DFT results

Rb3Al2GaBi3H3 [R3], under uniaxial strain of +3% in the [1-100] direction, other dimensions fixed; GW (G0W0@r2SCAN); computed Eg^dir: 0.787 eV
NaIn2GaI4 [P2/m]; evGW0@PBEsol; computed Eg^dir: 2.176 eV
GaAlNP [Cc]; LDA; computed Eg^dir: 1.605 eV
CdInAlSe3Te [P1], under uniaxial strain of +3.6% in the [100] direction, other dimensions fixed; PBEsol; computed Eg^dir: 1.177 eV
ScAgO2 [P6_3/mmc], (0001) biaxial strain, ε = -0.5%; r2SCAN; computed Eg^dir: 3.082 eV
Ge5Si [I-4m2]; HSE06; computed Eg^dir: 1.104 eV
Mg2PbSnTe4 [Pmm2]; WC; computed Eg^dir: 0.957 eV
LaAuSe2 [C2/m], keeping the LaAuS2 lattice; r2SCAN+D4; computed Eg^dir: 1.472 eV
Ga2AlN2P [Imm2], +0.8% biaxial strain in the (001) plane; LDA; computed Eg^dir: 0.291 eV
Ge2N2O [Cmc21], +2% uniaxial strain along [010], other dimensions held; r2SCAN; computed Eg^dir: 3.384 eV
In2GaAlP4 [P3m1]; M06-SX; computed Eg^dir: 1.702 eV
chalcopyrite-type CuPN2; HSE06; computed Eg^dir: 3.793 eV
2H-WS2 [P6_3/mmc], (0001) biaxial strain, ε = -0.75%; r2SCAN+rVV10; computed Eg^dir: 2.019 eV; vs measured: unstrained WS2 (P63/mmc): smallest direct gap = 1.98 eV (300 K, A exciton transition energy, exciton binding not added)
In2Al2P3Sb [R3m], +2% biaxial (11-20) strain at constant perpendicular cell length; r2SCAN+SOC; computed Eg^dir: 0.421 eV
kesterite Ag2ZnSiS4, keeping the Ag2ZnGeS4 lattice; HISS; computed Eg^dir: 3.504 eV; vs measured: unstrained Ag2ZnSiS4 (monoclinic, Pc): band gap = 3.28 eV (direct)
SrSnSe2 [R-3m]; LDA; computed Eg^dir: 0.957 eV
ordered Mg0.5Zn0.5Se [R3m], (0001) biaxial strain, ε = -3.6%; PBEsol; computed Eg^dir: 1.595 eV
GaAlS2Se [Cm], uniaxial strain ε = -1.2% along [010]; GW (G0W0@HSE06); computed Eg^dir: 3.613 eV
PbGeO4 [P-421m]; HISS; computed Eg^dir: 2.661 eV; hole effective mass (harmonic mean over directions): 1.601 m_e
ZrTiGe2O8 [Immm]; LDA; computed Eg^dir: 1.443 eV
BaCaHf2O6 [Imm2]; LDA; computed Eg^dir: 3.982 eV
ScNbO4 [I4_1/a], keeping the LuNbO4 lattice; LDA; computed Eg^dir: 3.435 eV; vs measured: ScNbO4 (P2/c): optical gap = 4.8 eV (from a fit with excitons, not a Tauc plot, at room temperature, by diffuse reflectance, on a powder)
PbCdSe2 [R-3m], under uniaxial strain of +2% in the [0001] direction, other dimensions fixed; HSE06; computed Eg^dir: 1.362 eV
CsNbCl6 [R-3]; DD-PBE0+SOC; computed Eg^dir: 4.973 eV